First-principles data

compound & symmetry & theory & remark & average volume per atom [Å^3/atom] & experiment \\
\hline
Ta₄SnC₂As & P6̄m2 & PBEsol & - & 14.7 & - \\
MnCo & Pmma & PBEsol & - & 10.0 & - \\
CrIr₄ & I4/m & MACE-MPA-0 (machine-learned potential) & - & 14.1 & - \\
RuAgCu₂ & P3m1 & r2SCAN & doubtful & 13.7 & - \\
Pu₂ZnGa₃ & R3̄m & PET-OMat-S (machine-learned potential) & - & 19.3 & - \\
ZnGa₂O₄ spinel & - & PBEsol & - & 10.4 & - \\
Ir₅Cu₂ & Immm & r2SCAN & - & 13.5 & - \\
A15 V₃As & Pm3̄n & PET-OMat-S (machine-learned potential) & - & 13.2 & - \\
InTaO₄ & Cmmm & MACE-MPA-0 (machine-learned potential) & - & 12.9 & InTaO4 (P2/c): volume = 11.98 Å³/atom (diffraction) \\
Au3VSe4 & P-43m & SevenNet-l3i5 (machine-learned potential) & - & 31.2 & - \\
ScTiIr & P-62m & r2SCAN+SOC & - & 18.0 & - \\
PtCo2Cu2Al5 & C2/m & PET-OMat-S (machine-learned potential) & - & 13.8 & - \\
LaFeSi₂ & P2₁/m & PBEsol & - & 17.4 & - \\
AgAu₂Sn & Cmc2₁ & HSE06 & - & 19.8 & - \\
Mo₂Ir₃Si₄ & Imm2 & r2SCAN & - & 16.1 & - \\
CsS & P-62m & PBEsol & - & 38.3 & CsS (Immm): volume = 43.97 Å³/atom (diffraction) \\
CaCu2Si & R-3m & LDA & - & 16.9 & - \\
MgYPd & Pnma & PBEsol & - & 21.0 & - \\
SnSi3 & P-4m2 & PET-MAD-S 1.6 (machine-learned potential) & - & 23.5 & - \\
Ta₂Mo₄B₃C & Amm2 & r2SCAN & - & 11.6 & - \\
NaS & I4/mmm & optB88-vdW & - & 28.9 & NaS (R-3m): volume = 26.23 Å³/atom (diffraction) \\
Zr₃Ti₃Sn₂Pb & P6̄2m & r2SCAN & - & 21.1 & - \\
Pt2SeS & P42 & PBEsol & - & 18.2 & - \\
K₂AgAuSe₂ & Amm2 & LDA & - & 25.4 & - \\
ScUCo₃Ge & P6₃mc & PBEsol & - & 13.8 & - \\
CuPt₇Au & Imm2 & PET-OMAD-S (machine-learned potential) & - & 14.8 & - \\
SrLa₃Ag₂Zn₂ & Cm & PET-MAD-S 1.6 (machine-learned potential) & - & 28.3 & - \\
Po & R3̄m & r2SCAN & doubtful & 37.1 & volume = 36.61 Å³/atom (diffraction) \\
MgZn₂Al₂ & I4/mmm & r2SCAN & - & 17.5 & - \\
ordered Zr₂.₅Ti₀.₅Sn & Pm & PET-OMAD-S (machine-learned potential) & - & 20.9 & - \\
K2RbAuBr2 & Imm2 & r2SCAN & - & 38.3 & - \\
GaMoO₄F & P4/nmm & PBEsol & - & 13.1 & - \\